DFT results

Pb6SSeTe4 (No. 8); PBE0; computed lowest direct bandgap 1.649 eV
C4H12I4N2 (No. 2), at 6 GPa; DD-r²SCANH; computed lowest direct bandgap 3.087 eV
C40 CrSi2 (P6222), -1% uniaxial strain along [0001]; r²SCAN; computed lowest direct bandgap 0.764 eV; vs measured: unstrained CrSi2 (P6222): smallest direct gap = 0.67 eV (optical absorption)
α-PbO2-type germanium oxide, -3% biaxial strain parallel to (010); HSE; computed lowest direct bandgap 4.515 eV; strain energy 27.40 meV per atom; ⟨σ∥⟩ (tension positive) -15.99 GPa; vs measured: unstrained GeO2 (rutile, P42/mnm): band gap = 4.6 eV
NaSrSb (No. 194), +1% axial strain in the [1-100] direction; TPSSh; computed lowest direct bandgap 0.327 eV; strain energy 0.123 meV per atom; σ (uniaxial, tension positive) 0.147 GPa
Hf3TiS8, atomically thin sheet, biaxially strained in plane by +3%; GGA-PBEsol; computed lowest direct bandgap 0.773 eV
WMoAs2Br2 (No. 156), ε_biax = +2% in the (0001) plane, all other strains zero; HSE06+D3(BJ); computed lowest direct bandgap 1.474 eV
cyclooctasulfur monoxide (S8O) (No. 29), at 8 GPa; HSE06+D3(BJ); computed lowest direct bandgap 2.810 eV
CsNa2P (No. 225); GW (G₀W₀@PBE); computed lowest direct bandgap 1.782 eV
POCl3 (No. 31), at 1.5 GPa; evGW@r²SCAN; computed lowest direct bandgap 9.292 eV; median optical excitation energy 15.10 eV
bismuth orthoniobate (BiNbO4) (No. 15), +0.75% biaxial strain parallel to (010); TM; computed lowest direct bandgap 2.807 eV; vs measured: BiNbO4 (P-1): optical gap = 3.36 eV (at an unstated temperature, by diffuse reflectance, on a polycrystal)
Zn2Hg2SSe2Te (No. 38), using the Zn2Cd2SSe2Te cell parameters; HSE; computed lowest direct bandgap 0.694 eV; median optical excitation energy 5.333 eV